Within HSE06@PBE, Ga5AlN6 [R3] (-2.4% equibiaxial strain in (0001)) is found to have a calculated energy band gap of 3.69 eV.

Within WC, cubic ZrO2 [Fm-3m] is found to have a volume of 10.9 Å³ per atom. Experimentally, ZrO2 (Fm-3m) has a volume of 10.99 Å³/atom (diffraction).

ordered Ge0.5Si0.5O2 [P-3m1] (at 2 GPa) was studied in MACE-MPA-0+D3(BJ) (machine-learned potential), where its volume equals 18.8 Å³ per atom.

Zr2TiGeO8 [Cm] was studied in GGA-PBEsol (remark: doubtful), where its directionally averaged hole effective mass (harmonic mean) equals 7.498 m_e.

Within PBE+D3(BJ), PbSiO3 [Pm-3m] (-0.8% biaxial strain in the (111) plane) is found to have an orientationally averaged electronic relative permittivity εr,∞ of 5.846, a directionally averaged long-wavelength refractive index of 2.418 and a signed birefringence (nε − nω) of -0.001. In the lab, unstrained PbSiO3 (alamosite, P2/c) shows a size of the birefringence of 0.021 (single crystal, at 589 nm). In the lab, unstrained PbSiO3 (monoclinic) shows a refractive index of 1.961 (at 589 nm, single value).

Within GGA-PBE, Zn2TiSiO6 [P4/mmm] is found to have a volume of 10.1 Å³ per atom.

InAlPSb [P3m1] was studied in r2SCAN meta-GGA, where its volume equals 27.4 Å³ per atom.

CdMgTe2 [P3m1] (-1.6% biaxial strain in the (0001) plane) was studied in HSE06@PBE, where its calculated energy band gap equals 2.14 eV.

ZrGeO4 [P4/nbm] was studied in PBE+U+D3(BJ)-ATM, where its volume equals 10.4 Å³ per atom. As measured, ZrGeO4 (I41/a) has a volume of 10.41 Å³/atom (diffraction).

Li2Al2SiGe3O12 [P1] (-0.8% uniaxial strain along [100]) was studied in HSE06@PBE, where its calculated lowest direct bandgap equals 5.611 eV.

Ga2AlPAs2 [P3m1] (+1% equibiaxial strain in (0001)) was studied in PW91, where its calculated energy band gap equals 0.65 eV.

Within PBE+U, SrMn4O6 [P-4m2] is found to have a volume of 12.2 Å³ per atom.

Within DFT-LDA, SnGeSSe [Pm] (shear strain of +2.25% between the [010] and [100] directions) is found to have a calculated energy band gap of 0.51 eV.

Within PBE+U, Cr2V4O13 [Fmmm] is found to have a formation enthalpy of -2.21 eV atom⁻¹.

Within GGA-PBEsol, Zr3NbTi4Si8 [Pmm2] (remark: doubtful: it includes the strain energy of another functional's geometry) is found to have a formation enthalpy of -0.58 eV atom⁻¹.

Within GGA-PBE, CoCu2Sn [Pmmn] is found to have a near-Fermi-level density of states (DOS, window half-width ≈ 0.2 eV) of 0.678 states/eV per atom.

hexagonal Na2CO3 was studied in GGA-PBE, where its electron band mass equals 0.61 m_e.

Nb3WO8 [Cmmm] was studied in r2SCAN meta-GGA, where its near-Fermi-level density of states (DOS, window half-width ≈ 0.4 eV) equals 0.407 states/eV per atom.

Within GGA-PBE, Zn4SiS6 [Cc] (remark: doubtful: the cell isn't fully relaxed) is found to have a formation enthalpy of -0.76 eV atom⁻¹.

TiN (constrained to the VN lattice) was studied in GGA-PBE, where its incompressibility equals 406 GPa. In the lab, unstrained TiN (rock-salt, Fm-3m) shows a bulk modulus of 318 GPa.

wurtzite AlN [P63mc] (on the lattice of GaN) was studied in DFT-LDA, where its static dielectric constant κ equals 9.4. Measurements on unstrained AlN (wurtzite, P63mc) find a static permittivity of 8.5 (approximate).

Within GGA-PBEsol, ZrSnSi2O8 [Immm] is found to have a directionally averaged hole effective mass (harmonic mean) of 1.521 m_e.

Ba2Au3Sb3O8 [R32] was studied in TPSS (remark: doubtful: it includes the strain energy of another functional's geometry), where its formation enthalpy equals -1.02 eV atom⁻¹.

Within PBE0, ScN [P63/mmc] (+0.75% biaxial strain in the (0001) plane) is found to have a calculated lowest direct bandgap of 2.973 eV. Measurements on unstrained ScN (rock-salt, Fm-3m) find a smallest direct gap of 2.1 eV.

Within PET-OMat-S (machine-learned potential), CuPt-ordered Ga2PAs [R3m] is found to have a volume of 22.3 Å³ per atom.

Within CHGNet 0.3.0+D3(BJ) (machine-learned potential), Zr3Se2S4 [P-1] is found to have a volume of 23.3 Å³ per atom.

Within PBE+D3(BJ), As2S3 [C2/m] (constrained to the P2S3 lattice) is found to have a mean nearest-neighbour distance of 2.364 Å and a first-shell ⟨d⟩ at the As site of 2.464 Å.

Within PBE+D3(BJ), PbZnSSe [P3m1] (+1.5% uniaxial deformation along [1-100]) is found to have an avg. transverse strain εT of -0.420 %.

Within PBE+U, K2NaV3F12 [R-3m] is found to have a formation enthalpy of -3.21 eV atom⁻¹.

Within MACE-MPA-0 (machine-learned potential), cubic PbHfO3 [Pm-3m] is found to have an incompressibility of 172 GPa. In experiments on PbHfO3 (orthorhombic perovskite, Pbam), the bulk modulus is 142 GPa.

Within vdW-DF2, In2GaAlP4 [R3m] (-1.2% uniaxial deformation along [11-20]) is found to have an electron band mass of 0.10 m_e.

MnCl2 [C2/m] (-2.4% equibiaxial strain in (001)) was studied in HSE06 hybrid DFT, where its total magnetic moment per atom equals 0.00 μB per atom.